DFT results

[PBE+D3(BJ)] trigonal Sn₂VS₄Se₂ (P3m1): computed Eg = 0.00 eV
[HSE] trigonal MgGeN₂ (P3m1), +1% biaxial strain parallel to (0001), zero out-of-plane strain: computed Eg = 1.31 eV [experimental value: MgGeN2 (Pna21): band gap = 4.28 eV (film, optical transmittance)]
[PBE+D3(BJ)] triclinic ordered Hf₀.₅Zr₀.₅Cl₄ (P-1), -3.6% (100) biaxial strain: computed Eg = 3.45 eV
[GGA-PBEsol] cubic TiBaO₃, -1.5% (001) biaxial strain: computed Eg = 1.75 eV [experimental value: unstrained TiBaO3 (Pm-3m): band gap = 3.41 eV (thermal gap from high-temperature equilibrium conductivity (above 600 C), conductivity minimum vs PO2)]
[GGA-PBE] monoclinic ordered Sn₀.₂₅Ge₀.₇₅S (Pm), with the lattice vectors of SnGe₃Se₄: computed Eg = 1.31 eV [experimental value: Sn0.25Ge0.75S (Pnma): band gap = 1.4 eV (nanostructure, diffuse reflectance)]
[HSEsol] Li2TiWO6 (R3), at 6 GPa: computed Eg = 4.97 eV
[GGA-PBE] BC8 Si, +1.5% (001) biaxial strain: computed Eg = 0.00 eV [experimental value: unstrained Si (Ia-3): band gap = 0.03 eV (far-infrared transmission)]
[r²SCAN] NbW2 (I4/mmm), +1.6% biaxial strain in the (001) plane: computed Eg = 0.00 eV
[WC] trigonal Ta₃Ba₂KO₉ (P-3m1): computed Eg = 0.00 eV
[GGA-PBEsol] Li2CdPb (P-6m2): computed Eg = 0.00 eV
[HSE] tetragonal AlGa₂As₂Sb (I-4m2), +1% biaxial strain parallel to (001), zero out-of-plane strain: computed Eg = 0.85 eV
[GGA-PBE] Na2TaNbO6 (R3), +1% uniaxial strain along [0001]: computed Eg = 2.76 eV
[PBEsol+D3(BJ)] rhombohedral Sb (R-3m), +2% biaxial strain parallel to (0001), zero out-of-plane strain: computed Eg = 0.00 eV [experimental value: unstrained Sb (amorphous): band gap = 0.1 eV]
[SCAN] AuI (P42/ncm), +4.5% biaxial strain in the (001) plane, other dimensions held: computed Eg = 1.82 eV
[GGA-PBE] rock-salt BaS (Fm-3m): computed Eg = 2.18 eV [experimental value: band gap = 3.81 eV (an indirect gap, at an unstated temperature)]
[r²SCAN] orthorhombic WAsBi (Pmn2₁): computed Eg = 0.00 eV
[LDA] trigonal ordered In₀.₅Al₀.₅N (P3m1): computed Eg = 0.77 eV [experimental value: In0.5Al0.5N (alloy, wurtzite, P63mc): optical gap = 2.56 eV (film, sputtered on sapphire, degenerate n-type 10^20-10^21 cm-3, Burstein-Moss shifted)]
[LDA] Pb2ZrTiO6 (I4/m): computed Eg = 2.02 eV
[r²SCAN] tetragonal GaBiO₃ (I4/mcm): computed Eg = 1.79 eV
[GGA-PBE] InGa5As5Sb (P3m1), on the lattice of InGa5P5Sb (remark: doubtful: the gap is so narrow that the bands may be crossed or inverted): computed Eg = 0.10 eV
[WC] trigonal SnGe₂SeTe₂ (P3m1), shear strain of +3.6% between the [0001] and [1-100] directions (remark: doubtful: the gap is so narrow that the bands may be crossed or inverted): computed Eg = 0.12 eV
[PBE0@PBE] trigonal ordered Hg₀.₂₅Zn₀.₇₅S₀.₇₅Se₀.₂₅ (P3m1): computed Eg = 1.68 eV
[PW91] rhombohedral GaYN₂ (R-3m): computed Eg = 1.55 eV
[GGA-PBE] tetragonal Pd₂BaPSb (P4mm), -1% (001) biaxial strain: computed Eg = 0.00 eV